Compound, Symmetry, Method, Remark, Mean atomic volume [Å3/atom], experimental value
Sn2PbGeSi8, Cm, DFT (PBE), -, 24.9, -
PtPdSe2S2, P2_1/c, PET-MAD-S 1.6 (machine-learned potential), doubtful: it relaxed to a cell whose proportions differ from the given one's by over 8%, 22.6, -
Cd2AlIn3O8, R-3m, DFT (PBE), -, 13.5, -
In, Im-3m, DFT (PBE), -, 27.3, In (I4/mmm): volume 25.49 Å³/atom (diffraction)
AlAs, -, GFN1-xTB (tight binding), -, 21.7, volume 22.67 Å³/atom (diffraction)
ordered Si0.5Ge2.5N4, Pm, MACE-MPA-0 (machine-learned potential), -, 12.3, -
CoPtSi4, P4/mmm, PET-OMat-S (machine-learned potential), -, 14.4, -
Hf4Ta2In5, C2/c, SevenNet-0 (machine-learned potential), -, 22.0, -